Simulation summary

We ran r2SCAN+rVV10 on Ti2Mo3Si3 in I4/m and found that its E_form is -0.64 eV atom⁻¹.
When ScHI2 in R3m, #160 is calculated with r2SCAN+D4, the E_form is -1.14 eV atom⁻¹.
We ran r2SCAN on Rb2SnP2 in Ibam, #72 (temperature: 300) and found that its Γ_4ph/Γ_total of heat-carrying phonons at 300 K (r2SCAN, BTE) is 16 % and its phonon mean free path at which the normalized cumulative κ_L reaches 0.5 (BTE with r2SCAN, T = 300 K) is 6.9 nm.
We ran r2SCAN on OsBe2 in I4/mmm, #139 and found that its E_form is -0.10 eV atom⁻¹.
When Mg5CuAg3 in P-31m is calculated with r2SCAN, from the optical spectrum, the free-carrier plasma energy is 6.98 eV.
When LuAsO4 in I41/a is calculated with PBE0, the calculated bandgap energy is 6.68 eV.
When Yb3AlN in Pm-3m, #221 is calculated with r2SCAN (remark: the magnetic order is undecided), the maximum local magnetic moment is 0.44 μB, the magnetization is 0.00 T, the magnitude of the spin polarisation P at the Fermi energy is 0.0 % and the energy gain of the FM state over the most stable alternative spin configuration is -3 meV per magnetic atom.
We ran a calculation of effective masses (r2SCAN on HSE06's structure, without spin-orbit coupling) on Mg3GaN3 in R3m, #160 and found that its minimum eigenvalue of the hole effective-mass tensor is 2.82 m_e, its largest principal effective mass of holes is 41.8 m_e, its vertical energy spacing from the valence band edge to the next band below is 0.00 eV, its minimum CB to CB+1 separation ΔE_min around the CBM is 2.67 eV and its minimum VB1–VB2 splitting over states near the VBM is 0.00 eV.
When K2NiP2 in Cmcm is calculated with r2SCAN, the mean atomic volume is 23.0 Å3/atom. Measurements on K2NiP2 (Cmcm) find a volume of 24.76 Å³/atom (diffraction).
We ran DD-r2SCANH with spin-orbit coupling on Ba2GeS3F2 in Pnma, #62 and found that its calculated bandgap energy is 4.71 eV.
We ran G0W0 with spin-orbit coupling on CaBrCl in Pbca, #61 and found that its calculated bandgap energy is 7.71 eV.
We ran the Bethe-Salpeter equation for an X-ray absorption spectrum (on r2SCAN's bands) on NH4BF4 in P-4 and found that its σ_abs at the first B K-edge XAS peak (BSE) is 17.293 Mb.
We ran r2SCAN+rVV10 on LiInI in I4/mmm and found that its smallest principal value of ħω_p is 0.00 eV, its planar-surface α_s is 37 %, its −ε_1/ε_2 at 633 nm is 0.08, its reflectance R at λ = 633 nm is 62 %, its ΔR between polarizations at 633 nm is 23 points and its light transmittance τ_v of a layer of thickness 10 nm under daylight illumination is 56 %.
When LuScS2 in R-3m, #166 is calculated with PBEsol with the coupling to phonons, the linear specific heat coefficient is 7.61 mJ/(mol K²).
We ran r2SCAN on o-MoRuP and found that its net transport spin polarization along the majority-spin direction is 0.0 %, its smallest principal value of the plasma frequency tensor is 1.93 eV, its intraband plasma frequency maximised over crystal directions is 2.38 eV, its bulk resistivity times mean free path, ρ_0λ is 29.0 10⁻¹⁶ Ω m², its (ρλ)_min (best transport axis) is 21.4 10⁻¹⁶ Ω m² and its (ρλ)_max (worst axis) is 42.7 10⁻¹⁶ Ω m².
We ran linear response in r2SCAN on CaHfPt2As2 in P63/mmc and found that its electron-phonon coupling constant λ is 0.48.